Computed values

Within TASK, stannite CuInMn₂Se₄ is found to have a net moment of 0.00 μB per atom. CoGaHfOs (#216) (lattice fixed to that of HfFeCoGa) was studied in AM05, where its net moment equals 0.00 μB per atom. paramontroseite O₂V (-2.4% isotropic strain within the (010) plane) was studied in hybrid DFT (HSE06), where its net moment equals 0.33 μB per atom. CoNi3Mn2 (P3m1) was studied in HSEsol (remark: doubtful: the cell isn't fully relaxed), where its net moment equals 2.03 μB per atom. CoPt₅ (#189) was studied in DFT (LDA), where its net moment equals 0.63 μB per atom. Within rev-vdW-DF2, Fe₅Ni (#123) (-1.5% uniaxial strain parallel to [001]) (remark: not the ground state) is found to have a net moment of 2.14 μB per atom. Cr₂MgO₆Sn (#146) (lattice fixed to that of MnCr₂SnO₆) was studied in TASK, where its net moment equals 0.60 μB per atom. Cd₂MgNd (#225) was studied in HSE12 (remark: doubtful: the run may have ended in a false, metastable or unconverged electronic or spin state), where its net moment equals 0.99 μB per atom. Within r2SCAN-L, IrMnNiTa (#47) (lattice fixed to that of VMnIrNi) is found to have a net moment of 0.62 μB per atom. CoF₃ (#167) was studied in r2SCAN+rVV10, where its net moment equals 1.00 μB per atom. Cu3Au-type MnNi₃ was studied in DFT (r2SCAN), where its net moment equals 1.39 μB per atom. Measurements on it find a saturation moment per atom of 1.02 μB (atomically ordered). Within PBEsol+SOC, Ga₃GdO₆ (#146) (under uniaxial strain of +2.4% in the [0001] direction, other dimensions fixed) is found to have a net moment of 0.70 μB per atom. Ag₃MnS₄ (#121) was studied in DFT (r2SCAN), where its net moment equals 0.25 μB per atom. Within hybrid DFT (HSE06), alpha-Cl₃Mo is found to have a net moment of 0.00 μB per atom. Heusler AlFe₂Ti was studied in DFT-PBEsol, where its net moment equals 0.23 μB per atom. In the lab, AlFe2Ti (phase not stated) shows a saturation moment per atom of 0.0275 μB (4.2 K). B2 NiMn (Pm-3m) (+4.5% uniaxial strain along [111], other dimensions held) was studied in r2SCAN-L, where its net moment equals 2.29 μB per atom. CoFeSiTi (#216) (+1.5% biaxial (001) strain at constant perpendicular cell length) was studied in DFT (LDA) (remark: doubtful: the smearing may have much effect on the result), where its net moment equals 0.24 μB per atom. In experiments on unstrained CoFeSiTi (F-43m), the saturation moment per atom is 0.3108 μB (magnetometry). Within hybrid DFT (HSE06), Cl₄CoCs₂F₂ (#139) (remark: doubtful: the cell isn't fully relaxed) is found to have a net moment of 0.11 μB per atom. MnPb₂ (#140) (lattice fixed to that of MnSn₂) was studied in DFT (r2SCAN), where its net moment equals 1.20 μB per atom. CrIrNiPt (#47) was studied in DFT-PBEsol, where its net moment equals 0.40 μB per atom. Fe6SnGe (P4/mmm) was studied in LDA (VWN), where its net moment equals 1.61 μB per atom. MoSe₄V (#187) was studied in r2SCAN+D3(BJ), where its net moment equals 0.17 μB per atom. GeSn₅V₆ (#156) was studied in DFT-PBEsol (remark: doubtful), where its net moment equals 0.06 μB per atom. Within DFT (r2SCAN), ordered Ta₀.₅Nb₁.₅Mn (#42) is found to have a net moment of 0.48 μB per atom. Al₃Co₂Mg (#123) (lattice fixed to that of MgRu₂Al₃) was studied in DFT-PBEsol, where its net moment equals 0.20 μB per atom. Mo₂S₈VW (#187) (lattice fixed to that of WHfMo₂S₈) was studied in HISS, where its net moment equals 0.09 μB per atom. Within BLYP, VRh (Pm-3m) is found to have a net moment of 0.89 μB per atom. CoPt2Cu (P4/mmm) was studied in hybrid DFT (HSE06), where its net moment equals 0.72 μB per atom. Within MS-PBEl, Co₃Fe₂Ge (#164) is found to have a net moment of 1.79 μB per atom. Co3PtNi2 (P3m1) was studied in hybrid DFT (HSE06) (remark: doubtful: the cell isn't fully relaxed), where its net moment equals 1.35 μB per atom. CoCu₄Ta (#216) (lattice fixed to that of TaIrCu₄) was studied in DFT (LDA), where its net moment equals 0.00 μB per atom. Within DFT (LDA), S₅SeSn₂V (#156) (lattice fixed to that of ZrSn₂S₅Se) is found to have a net moment of 0.11 μB per atom.